Computed values

NiPtO4 (P-3m1), 1 + 1 superlattice | r²SCAN | directionally averaged hole effective mass (harmonic mean): 2.421 mₑ
monoclinic Al2SeSBrCl (#6), 1 + 1 superlattice | PBEsol+D3 (remark: doubtful: it includes the strain energy of another functional's geometry) | enthalpy of formation: -1.20 eV/atom
tetragonal Ti4Fe2IrRh (#123), 1 + 1 superlattice | optPBE-vdW | total magnetic moment per atom: 0.18 μB/atom
monoclinic NbMo5 (#12) | r²SCAN | ρ_calc: 9.912 g/cm^3 | average distance from each atom to its closest neighbor: 2.728 angstrom | lattice constant a: 10.04 angstrom | b: 3.173 angstrom | lattice parameter c: 6.351 angstrom | β angle of the conventional unit cell: 108.4 deg
tetragonal ZrSiO4 (#141) | HSE06 | theoretical band gap: 6.52 eV [observed: band gap 6.5 eV (body-centred tetragonal, approximate)]
tetragonal Li2Cd2Ag (#85), 2 + 2 superlattice | r²SCAN | ρ_calc: 6.424 g/cm^3 | average distance from each atom to its closest neighbor: 2.737 angstrom | lattice constant a: 7.255 angstrom | lattice parameter c: 6.809 angstrom | avg. distance from Cd to its 12 NNs: 3.029 angstrom
trigonal NaCuMnTeSe (#156), 1 + 1 superlattice | PBEsol+U+SOC | total magnetic moment per atom: 1.00 μB/atom
tetragonal Ni2MnFe (#123), 1 + 1 superlattice | PET-OMat-S (machine-learned potential) (remark: not the ground state) | average volume per atom: 11.2 Å³/atom
trigonal CdHgC2N4 (#164), 3 + 3 superlattice | r2SCAN+D3(BJ) | directionally averaged hole effective mass (harmonic mean): 1.596 mₑ
epsilon-Ag3Sn (#59) | r2SCAN+D3(BJ)-ATM (remark: doubtful: it includes the strain energy of another functional's geometry) | enthalpy of formation: 0.01 eV/atom [observed: formation enthalpy -18.8 kJ/mol (extrapolated from measurements at 327 to 427 K, at 298 K, by electromotive force measurements)]
monoclinic IrCo4Ni (#5) | PET-OMat-S (machine-learned potential) | average volume per atom: 11.6 Å³/atom
ZrNi2SiGe (I4mm), 1 + 1 superlattice | RPA@r2SCAN | enthalpy of formation: -0.66 eV/atom
Cs5KSbAs (P3m1), 2 + 2 superlattice | PBEsol | theoretical band gap: 0.00 eV
orthorhombic TiAu5 (#65) | PET-OMat-S (machine-learned potential) | enthalpy of formation: -0.19 eV/atom
rhombohedral Bi (R-3m) | PET-OMat-S (machine-learned potential) | average volume per atom: 36.7 Å³/atom [observed: volume 34.99 Å³/atom (4 K, diffraction)]
LiCuAl2Se4 (I-4) | PBEsol | theoretical band gap: 1.66 eV